## ZrSnGe2O8 (space group P-1)
r2SCAN results
volume: 10.0 Å³ per atom

## Al2As2Cs2O7 (space group Imm2, No. 44)
MACE-MPA-0 (machine-learned potential) results
volume: 19.6 Å³ per atom

## Ga3O6Y (space group R3, No. 146)
PBEsol results
volume: 10.7 Å³ per atom

## K2Al2ZrO6 (space group R-3m)
PBE results
volume: 16.0 Å³ per atom

## Nb2Zr (space group P-6m2, No. 187)
PET-OMAD-S (machine-learned potential) results
volume: 18.9 Å³ per atom

## Sr (space group Im-3m, No. 229)
PET-OMAD-S (machine-learned potential) results
volume: 51.1 Å³ per atom
measured: Sr (Fm-3m): volume = 56.32 Å³/atom (diffraction)

## ordered Ta0.5Nb0.5Te4 (space group P422, No. 89)
RPBE results
volume: 31.7 Å³ per atom

## Cu (space group Fm-3m, No. 225)
PBE results
volume: 11.9 Å³ per atom
measured: volume = 11.81 Å³/atom (diffraction)